First-principles data

Task: estimate the r²SCAN+SOC result for the (100) surface of YAl2N3 (P21/m) (5.6 Å film) (remark: doubtful: it includes the strain energy of another functional's geometry).
Answer: specific surface energy 3.13 J/m²

Task: estimate the PET-OMat-S+D3(BJ) (machine-learned potential) result for trigonal Te.
Answer: shear modulus (VRH average) 12.05 GPa, E_VRH 32.28 GPa, elastic stiffness c11 44.42 GPa, elastic stiffness c12 20.61 GPa, elastic stiffness c13 37.97 GPa and elastic stiffness c33 53.78 GPa
In the lab, it shows a shear modulus of 15.7 GPa (291 K), a Young's modulus of 41.4 GPa, a C11 of 32.7 GPa (single crystal, 295 K, sound velocity), a C12 of 8.6 GPa (trigonal, single crystal), a C13 of 25.7 GPa (trigonal, single crystal, 298 K) and a C33 of 71.7 GPa (single crystal).

Q: What does PBEsol give for MgZn3F8 (Immm) (remark: doubtful)?
A: The harmonic average of the effective mass of holes over crystal directions is 1.949 m0.

Task: estimate the rev-vdW-DF2 result for orthorhombic Ca2Sn (0 0 1) (4.8 Å thick film).
Answer: vacuum work function 2.36 eV

Task: estimate the r²SCAN+D3(BJ) result for a two-dimensional structure of 2H-SnS2 (2-layer).
Answer: conduction-band effective mass 0.39 m0

Task: estimate the PBE result for La2ScFeO6 (P-6m2) (remark: not the ground state).
Answer: near-Fermi-level density of states (DOS, window half-width ≈ 0.2 eV) 0.274 states/eV per atom, DOS spin polarization near E_F 13.03 % and maximum site-projected spin moment 3.175 μB

Q: What does PET-OMAD-S (machine-learned potential) give for TaNbAsP (Imm2)?
A: The min. optical phonon freq. at Γ (imag. as negative) is 131.1 cm^-1.

Q: What does LDA give for the (100) surface of CdBiS2Br (C2/m) (13.2 Å film)?
A: The ionisation energy is 5.35 eV.

Task: estimate the WC result for Na3As-type Na3Sb (0001) (4.7 Å thick film).
Answer: calculated direct band gap 0.659 eV
Experiment gives Na3Sb (hexagonal, P63/mmc) a band gap of 1.1 eV (n-type photocathode).

Q: What does PBE give for C substituting for N (C_N) (site 1 of 2) in Ti4N4SO (Cm) (1 out of 12)?
A: The substitution energy E_sub is 3.73 eV.

Task: estimate the PBE result for the neutral O interstitial (O_i) in PdSeS (Pca21) (cell size N_atoms = 24).
Answer: calculated HOMO-LUMO gap 0.000 eV

Task: estimate the PBE result for Ru3Ti2Al (P-3m1) (remark: doubtful: it includes the strain energy of another functional's geometry).
Answer: energy of mixing ΔE_mix (reference states: RuAl and RuTi, both in space group Pm-3m) -57.64 meV per atom

Task: estimate the r2SCAN result for a neutral vacant S site (Va_S) in ZnS (I-4m2) (32-atom simulation cell, -1.2% equibiaxial strain parallel to (001)).
Answer: calculated widest DOS gap near the Fermi level E_F 2.381 eV and calculated HOMO-LUMO gap 2.381 eV
Measurements on ZnS (phase not stated) find a band gap of 3.8 eV (n-type).

Q: What does PET-OMat-S (machine-learned potential) give for Te substituting for Sb (Te_Sb) in Al4PAs2Sb (R3m) (1 out of 4)?
A: The substitution energy E_sub is -0.37 eV.

Task: estimate the PBEsol result for the neutral H interstitial (H_i) in ThAu (Cmcm) (Au-rich chemical potentials, 24 atoms per supercell, biaxial ε_∥ = +1.5% in (001)).
Answer: formation energy E_f -0.92 eV

Task: estimate the PBE+D3(BJ) result for TaSnSe4 (P2/m).
Answer: average volume per atom 24.1 Å³ per atom